compound & symmetry & experiment & theory & E_f [eV per atom] \\
\hline
RbBa3Bi4O12 & Im-3m & - & r2SCAN & -1.83 \\
In5Sb & Cmmm & - & r2SCAN+rVV10 & 0.03 \\
MgIr2Ge & Fm-3m & - & r2SCAN & -0.35 \\
Ni4SiP7 & P1 & - & r2SCAN & -0.32 \\
BaUO4 & R-3m & BaUO4 (Pbcm): formation enthalpy -1988 kJ/mol, or -3.434 eV/atom & r2SCAN+rVV10 & -3.42 \\
Ta2Si2CN4 & P-6m2 & - & r2SCAN+rVV10 & -1.00 \\
LiHf2Re & Fm-3m & - & r2SCAN & -0.19 \\
CaRhSi2 & P21/m & - & PBEsol & -0.81 \\
Mo2TcB2 & P4/mbm & - & r2SCAN & -0.39 \\
Ti3VC4 & Pm-3m & - & r2SCAN & -0.86 \\
ScTaC2 & C2/m & - & r2SCAN & -0.81 \\
RbSmSe2 & R-3m & - & r2SCAN+rVV10 & -2.03 \\